Calculated properties

According to r²SCAN+U, NiSnB2O6 (No. 148) has a Pugh ratio (K/G) of 1.91, a longitudinal wave speed c_L of 7.61 km s⁻¹, a transverse elastic wave velocity v_t of 4.22 km s⁻¹, an average elastic wave velocity v_m of 4.70 km s⁻¹, a Θ_D of 662 K and an amorphous limit of the lattice thermal conductivity of 2.0 W m⁻¹ K⁻¹.

According to DFT-r2SCAN, AgPdMg3 (No. 63) (remark: metallic, and in good metals electrons carry most of the heat) has a Pugh ratio (K/G) of 2.33, a longitudinal wave speed c_L of 4.43 km s⁻¹, a transverse elastic wave velocity v_t of 2.31 km s⁻¹, an average elastic wave velocity v_m of 2.59 km s⁻¹, a Θ_D of 295 K and an amorphous limit of the lattice thermal conductivity of 0.74 W m⁻¹ K⁻¹.

At the DFT-r2SCAN level, Ta2Ni2Pt (P4/mbm) (remark: metallic, and in good metals electrons carry most of the heat) shows a Pugh ratio (K/G) of 2.18, a longitudinal wave speed c_L of 5.14 km s⁻¹, a transverse elastic wave velocity v_t of 2.74 km s⁻¹, an average elastic wave velocity v_m of 3.06 km s⁻¹, a Θ_D of 376 K and an amorphous limit of the lattice thermal conductivity of 1.0 W m⁻¹ K⁻¹.

According to DFT-r2SCAN, ScCrRh2 (P4/mmm) (remark: metallic, and in good metals electrons carry most of the heat) has a Pugh ratio (K/G) of 3.24, a longitudinal wave speed c_L of 5.30 km s⁻¹, a transverse elastic wave velocity v_t of 2.48 km s⁻¹, an average elastic wave velocity v_m of 2.79 km s⁻¹, a Θ_D of 335 K and an amorphous limit of the lattice thermal conductivity of 0.93 W m⁻¹ K⁻¹.

According to r²SCAN+U, Co(VO)2(PO4)2·4H2O (P-1) has a Pugh ratio (K/G) of 3.22, a longitudinal wave speed c_L of 6.26 km s⁻¹, a transverse elastic wave velocity v_t of 2.93 km s⁻¹, an average elastic wave velocity v_m of 3.30 km s⁻¹, a Θ_D of 461 K and an amorphous limit of the lattice thermal conductivity of 1.5 W m⁻¹ K⁻¹.

At the DFT-r2SCAN level, VYS3 (No. 62) shows a Pugh ratio (K/G) of 2.11, a longitudinal wave speed c_L of 6.01 km s⁻¹, a transverse elastic wave velocity v_t of 3.24 km s⁻¹, an average elastic wave velocity v_m of 3.62 km s⁻¹, a Θ_D of 401 K and an amorphous limit of the lattice thermal conductivity of 0.97 W m⁻¹ K⁻¹.

At the DFT-r2SCAN level, Co(IO3)2 (P21) shows a Pugh ratio (K/G) of 1.75, a longitudinal wave speed c_L of 3.59 km s⁻¹, a transverse elastic wave velocity v_t of 2.05 km s⁻¹, an average elastic wave velocity v_m of 2.28 km s⁻¹, a Θ_D of 276 K and an amorphous limit of the lattice thermal conductivity of 0.71 W m⁻¹ K⁻¹.

According to DFT-r2SCAN, SnNiCoZr (No. 216) (remark: metallic, and in good metals electrons carry most of the heat) has a Pugh ratio (K/G) of 2.18, a longitudinal wave speed c_L of 5.27 km s⁻¹, a transverse elastic wave velocity v_t of 2.81 km s⁻¹, an average elastic wave velocity v_m of 3.14 km s⁻¹, a Θ_D of 375 K and an amorphous limit of the lattice thermal conductivity of 0.97 W m⁻¹ K⁻¹.

According to r²SCAN+U, MgMn3O7 (R-3) has a Pugh ratio (K/G) of 2.65, a longitudinal wave speed c_L of 6.24 km s⁻¹, a transverse elastic wave velocity v_t of 3.13 km s⁻¹, an average elastic wave velocity v_m of 3.51 km s⁻¹, a Θ_D of 472 K and an amorphous limit of the lattice thermal conductivity of 1.4 W m⁻¹ K⁻¹.

According to r²SCAN+rVV10, Nb2AgSe4S2 (No. 12) (remark: metallic, and in good metals electrons carry most of the heat) has a Pugh ratio (K/G) of 2.10, a longitudinal wave speed c_L of 3.38 km s⁻¹, a transverse elastic wave velocity v_t of 1.82 km s⁻¹, an average elastic wave velocity v_m of 2.04 km s⁻¹, a Θ_D of 217 K and an amorphous limit of the lattice thermal conductivity of 0.50 W m⁻¹ K⁻¹.

At the DFT-r2SCAN level, Mg5NiPd4 (P4/mmm) (remark: metallic, and in good metals electrons carry most of the heat) shows a Pugh ratio (K/G) of 2.49, a longitudinal wave speed c_L of 4.91 km s⁻¹, a transverse elastic wave velocity v_t of 2.51 km s⁻¹, an average elastic wave velocity v_m of 2.81 km s⁻¹, a Θ_D of 338 K and an amorphous limit of the lattice thermal conductivity of 0.90 W m⁻¹ K⁻¹.

According to DFT-r2SCAN, NpSrLi2F8 (No. 5) has a Pugh ratio (K/G) of 2.74, a longitudinal wave speed c_L of 4.46 km s⁻¹, a transverse elastic wave velocity v_t of 2.21 km s⁻¹, an average elastic wave velocity v_m of 2.48 km s⁻¹, a Θ_D of 313 K and an amorphous limit of the lattice thermal conductivity of 0.89 W m⁻¹ K⁻¹.

According to DFT-r2SCAN, HgMgSi2P4 (No. 82) has a Pugh ratio (K/G) of 1.99, a longitudinal wave speed c_L of 5.85 km s⁻¹, a transverse elastic wave velocity v_t of 3.21 km s⁻¹, an average elastic wave velocity v_m of 3.58 km s⁻¹, a Θ_D of 387 K and an amorphous limit of the lattice thermal conductivity of 0.90 W m⁻¹ K⁻¹.

According to r²SCAN+rVV10, AlPSe3S (No. 1) has a Pugh ratio (K/G) of 1.59, a longitudinal wave speed c_L of 3.68 km s⁻¹, a transverse elastic wave velocity v_t of 2.15 km s⁻¹, an average elastic wave velocity v_m of 2.38 km s⁻¹, a Θ_D of 243 K and an amorphous limit of the lattice thermal conductivity of 0.52 W m⁻¹ K⁻¹.

According to DFT-r2SCAN, NbIrBa2O6 (No. 225) has a Pugh ratio (K/G) of 2.00, a longitudinal wave speed c_L of 6.16 km s⁻¹, a transverse elastic wave velocity v_t of 3.37 km s⁻¹, an average elastic wave velocity v_m of 3.76 km s⁻¹, a Θ_D of 472 K and an amorphous limit of the lattice thermal conductivity of 1.3 W m⁻¹ K⁻¹.

At the DFT-r2SCAN level, NaErGeO4 (Pnma) shows a Pugh ratio (K/G) of 1.95, a longitudinal wave speed c_L of 5.46 km s⁻¹, a transverse elastic wave velocity v_t of 3.01 km s⁻¹, an average elastic wave velocity v_m of 3.36 km s⁻¹, a Θ_D of 420 K and an amorphous limit of the lattice thermal conductivity of 1.1 W m⁻¹ K⁻¹.

At the DFT-r2SCAN level, hexagonal MgRbF3 (No. 194) shows a Pugh ratio (K/G) of 1.64, a longitudinal wave speed c_L of 5.45 km s⁻¹, a transverse elastic wave velocity v_t of 3.16 km s⁻¹, an average elastic wave velocity v_m of 3.51 km s⁻¹, a Θ_D of 434 K and an amorphous limit of the lattice thermal conductivity of 1.1 W m⁻¹ K⁻¹.

At the DFT-r2SCAN level, ReGe2 (C2/m) (remark: metallic, and in good metals electrons carry most of the heat) shows a Pugh ratio (K/G) of 1.64, a longitudinal wave speed c_L of 5.22 km s⁻¹, a transverse elastic wave velocity v_t of 3.03 km s⁻¹, an average elastic wave velocity v_m of 3.36 km s⁻¹, a Θ_D of 396 K and an amorphous limit of the lattice thermal conductivity of 0.98 W m⁻¹ K⁻¹.

According to DFT-r2SCAN, Y4C2BiSb (P-6m2) (remark: metallic, and in good metals electrons carry most of the heat) has a Pugh ratio (K/G) of 1.95, a longitudinal wave speed c_L of 4.72 km s⁻¹, a transverse elastic wave velocity v_t of 2.61 km s⁻¹, an average elastic wave velocity v_m of 2.90 km s⁻¹, a Θ_D of 306 K and an amorphous limit of the lattice thermal conductivity of 0.69 W m⁻¹ K⁻¹.

According to DFT-r2SCAN, Al2Ir2Co2TiHf (No. 115) (remark: metallic, and in good metals electrons carry most of the heat) has a Pugh ratio (K/G) of 2.01, a longitudinal wave speed c_L of 5.41 km s⁻¹, a transverse elastic wave velocity v_t of 2.96 km s⁻¹, an average elastic wave velocity v_m of 3.30 km s⁻¹, a Θ_D of 406 K and an amorphous limit of the lattice thermal conductivity of 1.1 W m⁻¹ K⁻¹.

According to DFT-r2SCAN, BiHfMg (No. 129) (remark: metallic, and in good metals electrons carry most of the heat) has a Pugh ratio (K/G) of 1.78, a longitudinal wave speed c_L of 3.57 km s⁻¹, a transverse elastic wave velocity v_t of 2.02 km s⁻¹, an average elastic wave velocity v_m of 2.25 km s⁻¹, a Θ_D of 232 K and an amorphous limit of the lattice thermal conductivity of 0.51 W m⁻¹ K⁻¹.

At the DFT-r2SCAN level, Zn2AuMgBa (No. 44) (remark: metallic, and in good metals electrons carry most of the heat) shows a Pugh ratio (K/G) of 3.42, a longitudinal wave speed c_L of 3.11 km s⁻¹, a transverse elastic wave velocity v_t of 1.42 km s⁻¹, an average elastic wave velocity v_m of 1.61 km s⁻¹, a Θ_D of 167 K and an amorphous limit of the lattice thermal conductivity of 0.40 W m⁻¹ K⁻¹.

According to DFT-r2SCAN, CrGeON (Pmc21) has a Pugh ratio (K/G) of 0.93, a longitudinal wave speed c_L of 4.63 km s⁻¹, a transverse elastic wave velocity v_t of 3.08 km s⁻¹, an average elastic wave velocity v_m of 3.37 km s⁻¹, a Θ_D of 420 K and an amorphous limit of the lattice thermal conductivity of 1.1 W m⁻¹ K⁻¹.

According to DFT-r2SCAN, Au3Sc4Ge (No. 166) (remark: metallic, and in good metals electrons carry most of the heat) has a Pugh ratio (K/G) of 4.12, a longitudinal wave speed c_L of 3.90 km s⁻¹, a transverse elastic wave velocity v_t of 1.67 km s⁻¹, an average elastic wave velocity v_m of 1.89 km s⁻¹, a Θ_D of 210 K and an amorphous limit of the lattice thermal conductivity of 0.56 W m⁻¹ K⁻¹.

According to DFT-r2SCAN, Bi2InPd7P2 (No. 139) (remark: metallic, and in good metals electrons carry most of the heat) has a Pugh ratio (K/G) of 3.26, a longitudinal wave speed c_L of 4.11 km s⁻¹, a transverse elastic wave velocity v_t of 1.92 km s⁻¹, an average elastic wave velocity v_m of 2.16 km s⁻¹, a Θ_D of 240 K and an amorphous limit of the lattice thermal conductivity of 0.62 W m⁻¹ K⁻¹.

At the DFT-r2SCAN level, Gd2Zr2O7 (C2/m) shows a Pugh ratio (K/G) of 4.16, a longitudinal wave speed c_L of 5.01 km s⁻¹, a transverse elastic wave velocity v_t of 2.14 km s⁻¹, an average elastic wave velocity v_m of 2.41 km s⁻¹, a Θ_D of 281 K and an amorphous limit of the lattice thermal conductivity of 0.79 W m⁻¹ K⁻¹. In experiments on Gd2Zr2O7 (Fd-3m), the Debye temperature is 513.3 K (from elastic constants, ultrasonic pulse-echo). In experiments on Gd2Zr2O7 (alloy, Fm-3m), the longitudinal speed of sound is 6.026 km/s (98.25% dense, ultrasonic reflection), the transverse speed of sound is 3.371 km/s (98.25% dense, ultrasonic reflection) and the mean speed of sound is 3.752 km/s (98.25% dense, ultrasonic reflection).

At the r²SCAN+U level, CuMg2Co3O8 (R3m) shows a Pugh ratio (K/G) of 2.84, a longitudinal wave speed c_L of 7.42 km s⁻¹, a transverse elastic wave velocity v_t of 3.63 km s⁻¹, an average elastic wave velocity v_m of 4.08 km s⁻¹, a Θ_D of 572 K and an amorphous limit of the lattice thermal conductivity of 1.8 W m⁻¹ K⁻¹.

According to r²SCAN+rVV10, HgAsP (No. 8) has a Pugh ratio (K/G) of 1.94, a longitudinal wave speed c_L of 3.03 km s⁻¹, a transverse elastic wave velocity v_t of 1.67 km s⁻¹, an average elastic wave velocity v_m of 1.87 km s⁻¹, a Θ_D of 196 K and an amorphous limit of the lattice thermal conductivity of 0.44 W m⁻¹ K⁻¹.

At the DFT-r2SCAN level, Mo2SrBaO8 (No. 119) shows a Pugh ratio (K/G) of 3.53, a longitudinal wave speed c_L of 4.45 km s⁻¹, a transverse elastic wave velocity v_t of 2.02 km s⁻¹, an average elastic wave velocity v_m of 2.27 km s⁻¹, a Θ_D of 258 K and an amorphous limit of the lattice thermal conductivity of 0.69 W m⁻¹ K⁻¹.

According to r²SCAN+rVV10, SrBaSiS4 (No. 11) has a Pugh ratio (K/G) of 2.09, a longitudinal wave speed c_L of 4.22 km s⁻¹, a transverse elastic wave velocity v_t of 2.28 km s⁻¹, an average elastic wave velocity v_m of 2.54 km s⁻¹, a Θ_D of 257 K and an amorphous limit of the lattice thermal conductivity of 0.56 W m⁻¹ K⁻¹.

At the r²SCAN+rVV10 level, C13H11NSSe (P-1) shows a Pugh ratio (K/G) of 2.18, a longitudinal wave speed c_L of 3.42 km s⁻¹, a transverse elastic wave velocity v_t of 1.83 km s⁻¹, an average elastic wave velocity v_m of 2.04 km s⁻¹, a Θ_D of 278 K and an amorphous limit of the lattice thermal conductivity of 0.82 W m⁻¹ K⁻¹.

At the DFT-r2SCAN level, sodalite-type Al6Ca4O13 shows a Pugh ratio (K/G) of 2.86, a longitudinal wave speed c_L of 7.56 km s⁻¹, a transverse elastic wave velocity v_t of 3.69 km s⁻¹, an average elastic wave velocity v_m of 4.15 km s⁻¹, a Θ_D of 503 K and an amorphous limit of the lattice thermal conductivity of 1.4 W m⁻¹ K⁻¹.